Y$_2$Cu$_3$Si in Pmm2
functional: r2SCAN
root-mean-square Fermi speed ⟨v_F²⟩^(1/2): 5.26 10⁵ m/s
ω$_p$ (E ∥ a): 5.67 eV
Drude plasma frequency for E ∥ b: 4.03 eV
plasma frequency along the c axis: 4.45 eV

(301)-oriented Zr$_4$MnCu surface in I422
functional: r2SCAN
surface energy γ: 1.8 J/m2

LaCoNi4 in Cmmm
functional: r2SCAN
density ρ: 8.42 g/cm3
decomposition energy ΔE$_d$ (compound minus competing phases): 35 meV/atom
cohesive energy per atom: 4.72 eV per atom
total DOS at the Fermi energy: 0.75 per eV per atom

(2-14)-oriented MgZn$_7$In$_8$P$_8$S$_8$ surface in P1
functional: r2SCAN
surface energy γ: 0.6 J/m2

zinc pyrovanadate (Zn$_2$V$_2$O$_7$) in Fd-3m
functional: r2SCAN
average volume per atom: 10 A^3/atom
measured: Zn2V2O7 (C2/m): volume 12.71 Å³/atom (diffraction)

MoZn$_7$Ge$_8$As$_{12}$P$_4$ in P1
functional: HSE06
calculated band gap: 0.7 eV

rock-salt manganese mononitride in Fm-3m
functional: r2SCAN
average volume per atom: 9 A^3/atom

(10-11)-oriented Cs$_4$ZnP$_2$ surface in R-3m
functional: r2SCAN
surface energy γ: 0.2 J/m2

NdPdP in P6$_3$/mmc, boron interstitial
functional: r2SCAN
remark: 4f moments left out
binding energy E$_b$ of one inserted B atom: -1.94 eV
relaxation volume of one B interstitial: 8.0 Å3
change in total magnetization of the cell upon insertion of one B atom: 0.00 Bohr magnetons

HfTiAs in I4/mmm, (112) surface
functional: the study of adsorption in HSE06+D4 (starting from r2SCAN's structures)
H adsorption energy (HSE06+D4): -1.59 eV
N adsorption energy (HSE06+D4): -2.91 eV
difference in adsorption energies ΔE$_{ads}$(H) − ΔE$_{ads}$(N) from D4-corrected HSE06: 1.32 eV

V2SiO4 in Pnma
functional: r2SCAN+U
B$_0$: 143 GPa

La$_4$Ni$_3$Au in Pmm2
functional: r2SCAN
B$_0$: 62 GPa

TlNbF$_6$ in R-3
functional: r2SCAN+rVV10
ΔH$_f$: -3.1 eV per atom

Sr2Cu2ThS5 in C2/m
functional: HSE06
calculated band gap: 1.9 eV

PbZrO3 in Pbam, interstitial S
functional: the study of a defect (r2SCAN, against HSE06's band edges)
mid-gap defect formation energy in the most favourable chemical-potential limit: 3.64 eV
interstitial E$_f$ at E$_F$ = E$_g$/2 (elemental chemical potential): 2.69 eV

(10-11)-oriented BaCuGa surface in P-6m2
functional: r2SCAN
remark: on the Ga side of (10−11), N next to Ba, H to Ba and Cu
activation barrier E$_a$ for dissociative adsorption of NH$_3$(g) calculated with the r2SCAN functional: 0.11 eV
DFT-r2SCAN reaction barrier for NH$_3$ dissociation from the adsorbed molecular precursor: 0.69 eV
r2SCAN transition-state energy for NH$_3$ dissociation: 0.11 eV